DFT results

compound  space group  system  method  remark  result  observed
rocksalt BaS  #225  -  DFT (LDA)  -  ε(0) 14.5  static permittivity = 11.3
thenardite (Na<sub>2</sub>SO<sub>4</sub>)  #70  -  DFT-HSE06  -  lattice parameter along the a axis 5.887 Å; b 9.862 Å; cell parameter along the c axis 12.323 Å  a = 5.86 Å (oF56, on the paper's own axes)
K3GdF6  P21/c  -  vdW-DF2  -  lattice parameter along the a axis 6.432 Å; b 6.715 Å; cell parameter along the c axis 11.044 Å; β angle 124.06 deg  a = 6.376, b = 6.592 Å (single crystal, single-crystal X-ray diffraction, on the paper's own axes)
otavite (CdCO3)  R-3c  -  AM05  -  elastic constant C<sub>33</sub> 99.7 GPa; elastic constant C<sub>44</sub> 31.7 GPa; elastic constant C<sub>66</sub> 43.0 GPa  -
PdH  Fm-3m  -  r2SCAN+D3  -  bulk elastic modulus 196 GPa  bulk modulus = 187 GPa (polycrystal, X-ray diffraction in a diamond anvil cell)
Heusler Ni2VSn  Fm-3m  -  HSE06+D3  -  ΔE<sub>f</sub> -0.38 eV atom⁻¹  -
Zn2GeO4  R-3  -  DFT-r2SCAN  -  ΔE<sub>f</sub> -1.75 eV atom⁻¹  -
CdGeP<sub>2</sub> chalcopyrite  -  -  RPBE  -  optical permittivity ε<sub>opt</sub> 12.9  electronic permittivity = 9.85 (chalcopyrite)
half-Heusler HfPdSn  #216  -  DFT-HSE06  -  theoretical VBM–CBM gap 0.57 eV  -
sillenite Bi<sub>12</sub>GeO<sub>20</sub>  -  -  DFT-PBE  -  ε(0) 41.2  static permittivity = 38 (constant strain)
MgZn2-type ScFe<sub>2</sub>  -  -  optB86b-vdW  -  volume 13.5 A^3/atom  ScFe2 (Fd-3m): volume = 14.53 Å³/atom (diffraction)
1T-ZrS<sub>2</sub>  -  -  rev-vdW-DF2  -  volume 22.5 A^3/atom  -
hexagonal TbInO<sub>3</sub>  #185  -  BEEF-vdW  -  lattice parameter along the a axis 6.397 Å; cell parameter along the c axis 12.433 Å  a = 6.309, c = 12.307 Å (273 K, diffraction)
rocksalt KBr  -  -  optB88-vdW  -  v<sub>L</sub> 3.21 km s⁻¹; shear wave velocity 1.78 km s⁻¹; characteristic Debye temperature Θ 171 K  longitudinal speed of sound = 3.032 km/s (NaCl structure, polycrystal, derived from elastic constants and density, VRH average), transverse speed of sound = 1.7 km/s (at 298 K), Debye temperature = 177 K (calorimetric, low-temperature limit)
huebnerite manganese tungstate  -  -  DFT-r2SCAN  -  elastic constant C<sub>33</sub> 277 GPa; elastic constant C<sub>44</sub> 66.1 GPa; elastic constant C<sub>66</sub> 37.1 GPa  -
cubic EuF<sub>2</sub>  -  -  DFT-PBEsol  -  ΔE<sub>f</sub> -3.78 eV atom⁻¹  formation enthalpy = -1188 kJ/mol, or -4.104 eV/atom
B6O  R-3m  -  rev-vdW-DF2  -  ΔE<sub>f</sub> -0.73 eV atom⁻¹  -
wolframite-type MgWO<sub>4</sub>  #13  -  r2SCANh  -  highest Γ phonon frequency (with NAC) 942 cm⁻¹  -
AlB2-type CrB2  P6/mmm  -  DFT-PBE  -  effective isotropic shear modulus μ 191 GPa; Young's modulus of a randomly oriented polycrystal 459 GPa; polycrystalline Poisson's ratio ν 0.204; elastic constant C<sub>11</sub> 610 GPa; elastic constant C<sub>12</sub> 138 GPa; elastic constant C<sub>13</sub> 104 GPa  shear modulus = 175 GPa (single crystal, 300 K, rectangular parallelepiped resonance), Young's modulus = 540 GPa, Poisson's ratio = 0.206 (single crystal, 300 K, rectangular parallelepiped resonance), C11 = 583.7 GPa (single crystal, 300 K, rectangular parallelepiped resonance), C12 = 117.3 GPa (single crystal, 300 K, rectangular parallelepiped resonance), C13 = 119.7 GPa (single crystal, 300 K, rectangular parallelepiped resonance)
monoclinic Tl<sub>2</sub>TeI<sub>6</sub>  #14  r2SCAN+rVV10 optimized structure  CAM-B3LYP  -  theoretical VBM–CBM gap 4.34 eV  optical gap = 1.47 eV (optical)
ilmenite FeTiO<sub>3</sub>  -  -  PBE+D3  -  net magnetization 0.80 μB per atom  -
monoclinic Gd(NO<sub>3</sub>)(OH)<sub>2</sub>  #4  -  B3LYP  in its own antiferromagnetic order  net magnetization 0.00 μB per atom  -
monoclinic Ga2S3  Cc  -  SCAN  -  lattice parameter along the a axis 11.210 Å; b 6.450 Å; cell parameter along the c axis 7.051 Å; β angle 121.10 deg  a = 11.127, b = 6.412, c = 7.038 Å (monoclinic alpha'-Ga2S3, 300 K, powder XRD, on the paper's own axes)
zircon-type CeVO<sub>4</sub>  -  -  DFT-PBE  -  spin magnetic moment of Ce 0.74 μ_B  -